DFT results

According to GAM, CoCu8 [I4/mmm] has an energy of formation of 0.10 eV per atom. At the SevenNet-l3i5 (machine-learned potential) level, HfAg2SeO6 [R3] shows an elastic constant C11 of 158.8 GPa, an elastic constant C12 of 93.06 GPa, an elastic constant C13 of 42.33 GPa, an elastic constant C33 of 88.03 GPa and an elastic constant C44 of -8.81 GPa. At the vdW-DF-cx level, ZnCr [P4/mmm] (remark: not the ground state; doubtful) shows a density of states within about 0.2 eV of the Fermi level of 0.734 states/eV per atom and a mean Fermi velocity of 3.486 10⁵ m/s. According to DFT-r2SCAN, TiSe [Pnma] (+0.8% uniaxial strain along [001]) has a lattice constant a of 6.442 Å, a lattice constant b of 3.478 Å, a lattice constant c of 6.288 Å, a density of 5.979 g/cm³, a mean distance to the nearest neighbour of 2.536 Å and a shortest distance from Se to its first shell of neighbours of 2.536 Å. Measurements on TiSe (Pnma) find a = 6.462, b = 3.494, c = 6.222 Å (X-ray diffraction, on the paper's own axes). At the DFT-r2SCAN level, ordered CdS0.75Se0.25 [Pmc21] shows an energy of formation of -0.78 eV per atom. According to PET-OMat-S+D3(BJ) (machine-learned potential), Zn4CdMgSe6 [P3m1] (-2.25% uniaxial strain along [1-100], other dimensions held) has an energy relative to the unstrained cell of 3.551 meV/atom and a uniaxial stress, positive in tension of -2.112 GPa. According to DFT-HSE06, ScNbO4 [Cmmm] has a calculated smallest direct gap of 3.753 eV and a hole mass (harmonic mean over directions) of 1.923 m_e. Measurements on ScNbO4 (P2/c) find an optical gap of 4.8 eV (from a fit with excitons, not a Tauc plot, at room temperature, by diffuse reflectance, on a powder). According to DFT-PBEsol, GaHgIr2 [Fm-3m] has a density of 17.68 g/cm³, a mean distance to the nearest neighbour of 2.713 Å, a lattice constant a of 6.266 Å and a mean distance from the Hg site to its 8 nearest neighbours of 2.713 Å. According to rVV10, HfZr3Se12 [Cm] (+1.5% uniaxial strain along [010]) has an energy relative to the unstrained cell of 1.869 meV/atom and a uniaxial stress, positive in tension of 1.597 GPa. At the DFT-PBEsol level, MoTaN2 [Pmm2] (Pmm2 order with 50% unlike pairs) shows a volume of 10.3 Å³ per atom. At the rev-vdW-DF2 level, Ba5Se2I6 [C2/m] shows an energy of formation of -2.03 eV per atom. At the DFT-HSE06 level, Mg2AsN3 [Cmce] (on the lattice of Mg2PN3) shows a calculated smallest direct gap of 4.133 eV. At the PBEsol+DMFT level, HgNi7 [Fm-3m] shows a calculated band gap of 0.00 eV. At the DFT-r2SCAN level, ZnPb3SeTe3 [P3m1] shows an onset of strong absorption (10 per μm) of 1.866 eV, a reflectance at 589 nm of 29.87 %, a refractive index at 589 nm of 3.306, an extinction coefficient at 589 nm of 0.561, a refractive index at 193 nm of 0.951 and an extinction coefficient at 193 nm of 1.825. At the DFT-r2SCAN level, Sn2NaAs2 [R-3m] (+1.5% uniaxial strain along [1-100], other dimensions held) shows a calculated band gap of 0.00 eV. As measured, unstrained Sn2NaAs2 (R-3m) has a band gap of 0 eV (a metal, no gap). At the DFT-PBEsol level, Hg4ZnSeTe4 [R3m] (on the lattice of Cd4ZnSeTe4) shows a calculated band gap of 0.00 eV.